DFT results

[PET-OMat-S (machine-learned potential)] ThCs2Cl6 (P-3m1), neutral missing Cs atom (v_{Cs}), relative to the pure elements, supercell of 27 atoms: formation energy = 4.41 eV
[HSE06] TaPt (Pmma), (100) surface, 11.5 Å film: density of states within about 0.2 eV of the Fermi level = 0.785 states/eV per atom
[HSE12s] LaRu2Ge2 (I4/mmm), (100) surface, 4.3 Å film: work function = 4.17 eV
[HISS] Si6C (R3m), Ge substituting for C (site 1 of 2), 1 in 8: density of states within about 0.4 eV of the Fermi level = 0.028 states/eV per atom
[r²SCAN+rVV10] Al3CoRhIr (P4mm): volume = 12.6 Å³ per atom
[PET-OMAD-S (machine-learned potential)] ZrRu (Cmcm): formation energy = -0.51 eV per atom [experiment: ZrRu (Pm-3m): formation enthalpy -137 kJ/mol (calorimetry)]
[PET-OMAD-S (machine-learned potential)] ZnPd2Si2 (C2/m): volume = 15.7 Å³ per atom
[HSE06] LaY2ScIn4 (R-3m), neutral Sc vacancy, 32-atom cell, from the pure elements (remark: doubtful: it includes the strain energy of another functional's geometry): formation energy = 1.18 eV
[r2SCAN] ScMn2Ga4 (I4/mmm), (101) surface, 7.9 Å film: density of states within about 0.2 eV of the Fermi level = 0.564 states/eV per atom, spin polarisation near the Fermi level = -24.94 %, largest spin moment on one atom = 3.984 μB
[r2SCAN] IrW (Cmmm): lattice constant a = 6.640 Å, lattice constant b = 6.527 Å, lattice constant c = 2.779 Å, density = 20.74 g/cm³, mean distance to the nearest neighbour = 2.662 Å, mean distance from W to its 11 nearest neighbours = 2.745 Å
[r2SCAN] Nb3Mo3Al2C4 (P3m1), neutral Nb vacancy (site 1 of 3), 48-atom cell: mean outward shift of the defect site's first shell of neighbours = 0.005 Å, largest shift of a host atom = 0.126 Å
[r2SCAN] ZrMo4 (I4/m), (100) surface, 14.3 Å film: mean distance to the nearest neighbour = 2.684 Å, distance between the film's outermost nuclei = 12.99 Å, shortest distance between two atoms = 2.538 Å